| Compound | Symmetry | Method | Remark | Result | measured |
|---|---|---|---|---|---|
| N1 Tl2 Y2 | P3̄m1 | r2SCAN+rVV10 | - | current spin polarisation (positive for majority spin) 0.0 %; rms group velocity of electrons at the Fermi energy 6.33 10⁵ m/s; min. plasma freq. over all directions 2.32 eV; ρ × λ 20.4 10⁻¹⁶ Ω m²; ρλ figure of merit along the optimum axis 15.9 10⁻¹⁶ Ω m²; ρλ along the worst axis 48.2 10⁻¹⁶ Ω m² | - |
| zinc-blende AgI | - | r2SCAN+rVV10 | - | min. optical phonon freq. (Γ point) 104 cm^-1; highest zone-centre phonon wavenumber with the longitudinal-optical (LO) correction 120 cm^-1; mean polar phonon frequency 104 cm^-1 | - |
| Fe1 Li4 Ni3 O8 | R3̄m | r2SCAN+U | - | largest local moment 3.97 Bohr magnetons; Js 0.17 T; absolute DOS spin polarization at EF 100 %; FM stabilisation energy against the most favourable competing order -35 meV per magnetic atom | - |
| Na2 S4 Sn1 Sr1 | Fmm2 | r2SCAN | - | calculated bandgap energy 2.74 eV | Na2 S4 Sn1 Sr1 (R3c): band gap 3.12 eV (powder, optical absorption edge) |
| B1 Cl2 K1 O3 Zn2 | R32 | the Bethe-Salpeter equation (on r2SCAN's bands, from G0W0's gap) | - | calculated excitation energy of the lowest bright exciton (using the G0W0 quasiparticle gap) 6.35 eV | - |
| Pt2 Sb2 Sr1 Y1 | P3̄m1 | r2SCAN | - | ρ(300 K) for 8 nm × 8 nm wire from r2SCAN 37.1 μΩ·cm | - |
| O3 Pb1 Se1 | P2₁/m | r2SCAN+rVV10 | - | largest principal effective mass of holes 7.54 mₑ; splitting between the top two valence bands at the VBM 0.61 eV; minimum energy separation to the next conduction band for states near the CBM 0.43 eV; closest approach in energy of the top valence band to the next lower band around the VBM 0.24 eV | - |
| Br2 Cl1 Cs1 In1 | I4/mmm | r2SCAN+rVV10 | - | calculated Kane energy EP of the lowest direct interband transition 3.28 eV | - |
| Ba1 Mg1 Ni4 P4 | P4/mmm | r2SCAN | - | E_form -0.73 eV per atom | - |
| F6 Na1 Rb1 Sn2 | R3̄ | r2SCAN+rVV10 | - | calculated bandgap energy 3.46 eV | - |
| RbLiSiF6 | F-43m | r2SCAN | - | E_form -3.32 eV per atom | - |
| Cs2PdAs2 | Cmcm | HSE06 | - | calculated bandgap energy 1.41 eV | - |
| delafossite CuTaN2 | R-3m | PBE | - | mass per unit volume 8.99 g/cm3; energy above the convex hull of competing phases 164 meV/atom; E_coh per atom 6.08 eV per atom | - |
| Ga2 Te3 | Cc | G0W0@r2SCAN | - | minimum direct G0W0 band gap (r2SCAN starting point) 1.80 eV; offset of the smallest direct gap above the band gap in G0W0 starting from r2SCAN 0.19 eV | - |
| Ca1 F3 Tl1 | R3̄ | HSE06 | - | magnetic moment 0.00 Bohr magnetons per atom | - |
| In2 Sn2 Sr1 Yb1 | P6̄m2 | PBE | - | average volume per atom 31.0 A^3/atom | - |
| ThNF | R-3m | HSE06 | without LO-TO splitting | maximum zone-center phonon frequency (no LO-TO splitting) 577 cm^-1 | - |
| pyrite-type MgTe2 | Pa-3 | r2SCAN+rVV10 | - | me* 0.58 mₑ | - |
| B2 TbCd | - | PBEsol | - | fully quasi-harmonic average linear thermal expansivity at 300 K using the PBEsol functional 12.2 ppm/K; absolute ratio of negative- to positive-Grüneisen mode contributions to thermal expansion at 300 K (PBEsol) 5 %; mean linear CTE mismatch vs 21 × 10⁻⁶/K at 300 K (PBEsol) 9.6 ppm/K | - |
| TiH | Fm-3m | PBEsol | - | mass per unit volume 4.56 g/cm3; DOS at EF 0.93 per eV per atom | - |
| RbBr3 | C2/m | r2SCAN+rVV10 | - | E_form -1.00 eV per atom | RbBr3 (Pnma): formation enthalpy -100 kcal/mol (298 K) |
| Al1 As2 Cu1 Li2 | Ibam | r2SCAN+rVV10 | without LO-TO splitting | maximum zone-center phonon frequency (no LO-TO splitting) 391 cm^-1 | - |
| O2 Sb2 Se3 Sr2 | C2/c | r2SCAN+rVV10 with independent particles and HSE06's gap, where absorption reaches 1 per μm | by direct transitions alone, 0.09 eV above the indirect gap | threshold energy hν for an absorption coefficient of 1 per micron 1.74 eV | - |
| ordered Zr₀.₅Ti₀.₅Se₂ | P2/c | HSE06 | - | calculated bandgap energy 0.44 eV | - |
| (NO)(ClF2) | Cm | r2SCAN+rVV10 | - | E_form -0.54 eV per atom | - |
| Al1 Br4 K1 | Pnna | HSE06 | - | calculated bandgap energy 5.38 eV | - |
| Ge2 Nb2 Ti1 | Pmc2₁ | r2SCAN | - | magnetic moment 0.00 Bohr magnetons per atom | - |
| Cd1 Ge2 P4 Zn1 | I4̄ | HSE06 | - | magnetic moment 0.00 Bohr magnetons per atom | - |
| ordered PtSe₀.₂₅S₀.₇₅ | I4̄2m | r2SCAN | - | mass per unit volume 10.23 g/cm3; energy above the convex hull of competing phases 21 meV/atom; E_coh per atom 4.75 eV per atom | - |
| O6 Sb1 Sc3 | P3̄ | GW (G0W0@r2SCAN) | - | calculated bandgap energy 5.19 eV | - |
| K2CuVS4 | Fddd | r2SCAN | - | mass per unit volume 2.67 g/cm3; energy above the convex hull of competing phases 17 meV/atom; E_coh per atom 3.94 eV per atom | - |
| Li3 Nb1 O4 | Pmmn | LDA | - | E_form -2.70 eV per atom | - |